Within PET-MAD-S 1.6 (machine-learned potential), cubic spinel zinc germanate is found to have a volume of 10.3 Å3/atom. In experiments on Zn2GeO4 (R-3), the volume is 13.41 Å³/atom (diffraction). Hf5Mo (Cmmm, no. 65) was studied in PBEsol, where its volume equals 20.4 Å3/atom. Within GFN1-xTB (tight binding), diamond-cubic germanium (Fd-3m, no. 227) is found to have a volume of 24.4 Å3/atom. Experimentally, Ge (Fd-3m) has a volume of 22.63 Å³/atom (298 K, diffraction). K2PdClBr3 (Amm2, no. 38) was studied in SevenNet-0 (machine-learned potential), where its volume equals 34.6 Å3/atom. CuAgZn2 (Fm-3m, no. 225) was studied in revTPSS, where its volume equals 13.6 Å3/atom. Within HISS, rhombohedral Ba2BiSbO6 is found to have a volume of 15.4 Å3/atom. When Ba2BiSbO6 (R-3) is measured, the volume is 15.66 Å³/atom (diffraction). Within r2SCAN, AuCu I (+2% uniaxial strain parallel to [100]) is found to have a volume of 14.5 Å3/atom. As measured, unstrained AuCu (P4/mmm) has a volume of 14.39 Å³/atom (diffraction). Within SCAN+rVV10, SrPdGe3 (Fmm2, no. 42) is found to have a volume of 20.1 Å3/atom. Within HSE06, ScMoV4 (F-43m, no. 216) is found to have a volume of 14.9 Å3/atom. Within PBEsol, RuPdZnGa (F-43m) is found to have a volume of 13.5 Å3/atom. Within r2SCAN, CaMgYZn (P4mm, no. 99) is found to have a volume of 26.4 Å3/atom. CsNa2As (Fm-3m, no. 225) was studied in PET-OMAD-S (machine-learned potential), where its volume equals 28.0 Å3/atom. Ba2IrAgN (P4/mmm, no. 123) was studied in r2SCAN, where its volume equals 25.4 Å3/atom. Ti2IrAl2 (P-1) was studied in r2SCAN, where its volume equals 15.3 Å3/atom. Within PBEsol, Pd2AuIn3 (P-3m1, no. 164) is found to have a volume of 17.9 Å3/atom. AlB2 (aluminum diboride) (P6/mmm, no. 191) (+2.4% uniaxial strain parallel to [11-20]) was studied in LDA, where its volume equals 8.5 Å3/atom.